Calculated properties

crystal & space group & case & method & remark & result & lab value \\
\hline
CuPt-ordered In₀.₅Ga₀.₅As & - & - & r2SCAN+D3(BJ) & - & volume 25 A^3/atom & - \\
ordered InTe₀.₂₅Se₀.₂₅S₀.₅ & - & 2D slab, uniaxial strain of +1% in the sheet plane, transverse to the shortest primitive vector & DFT-PBEsol & doubtful & ionization potential 5.8 eV & - \\
Cd2STe & P3m1 & +1% biaxial strain in the (0001) plane & DFT-PBEsol & doubtful: the gap is so narrow that the bands may be crossed or inverted & theoretical band gap E_g 0.0 eV & - \\
cubic Pb₂ZrSnO₆ & #225 & - & DFT-PBE & - & volume 14 A^3/atom & - \\
tetragonal ordered CdHf₀.₅Ti₀.₅O₃ & #87 & - & vdW-DF-cx & - & theoretical band gap E_g 1.4 eV & - \\
orthorhombic Hf₂MoCN₂ & #44 & - & DFT-PBE & - & enthalpy of formation -1.1 eV per atom & - \\
trigonal ordered Hf₀.₅Zr₀.₅SnS₄ & #156 & (0001) in-plane biaxial strain of +1.6% & PET-OMAD-S+D3(BJ) (machine-learned potential) & - & volume 21 A^3/atom & - \\
Ba2ScTaO6 & Pmm2 & - & DFT-PBE & - & theoretical band gap E_g 1.4 eV & Ba2ScTaO6 (Fm-3m): band gap = 4.66 eV (powder, diffuse reflectance) \\
NaCuO & I4/mmm & - & MACE-MPA-0+D3(BJ) (machine-learned potential) & - & volume 15 A^3/atom & volume = 15.27 Å³/atom (diffraction) \\
trigonal ZnS & #156 & -3.6% uniaxial strain parallel to [0001] & RPBE & - & electron effective mass m* 0.20 m_e & unstrained ZnS (F-43m): electron mass = 0.2 m_e (infrared cyclotron resonance in pulsed fields) \\
Ba2ZrMnO6 & P4/mmm & - & AM05 & not the ground state & net spin moment 0.3 μB/atom & - \\
Fe2Pt3Mn3 & P-4m2 & - & PET-OMat-S (machine-learned potential) & not the ground state & enthalpy of formation -0.2 eV per atom & - \\
rhombohedral ordered GaSe₀.₇₅S₀.₂₅ & #160 & - & PET-OMat-S+D3(BJ) (machine-learned potential) & without LO-TO splitting & highest phonon wavenumber at q = 0 (without LO–TO splitting) 320 cm^-1 & GaSe0.75S0.25 (alloy, P-6m2): highest zone-centre phonon = 324.9 cm⁻¹ (300 K, Raman scattering) \\
monoclinic YLuTa₂O₈ & #5 & +2.4% biaxial strain in (001), no Poisson relaxation & HSE06@PBE & - & theoretical band gap E_g 6.1 eV & - \\
monoclinic LuGaAl₂O₆ & #12 & - & PBE+D3(BJ) & - & electron effective mass m* 0.37 m_e & - \\
monoclinic Ti₂V₂CN & #12 & (001) in-plane biaxial strain of -0.5% & PET-OMAD-S (machine-learned potential) & - & elastic strain energy 1.015 meV/atom; avg. in-plane stress (+ = tension) -2.724 GPa & - \\